Calculated properties

Within PBEsol, epsilon-dititanium nitride(110) surface (space group P4_2/mnm, tetragonal) is found to have a work function of 3.6 eV. Within HSE06, Ba2Si5N8 (space group Pmn21) is found to have a theoretical least direct gap of 4.12 eV and a theoretical band gap with spin-orbit coupling of 4.12 eV. As measured, it has an optical gap of 3.98 eV (approximate) and an optical gap of 4.43 eV (at an unstated temperature, by diffuse reflection, on a powder).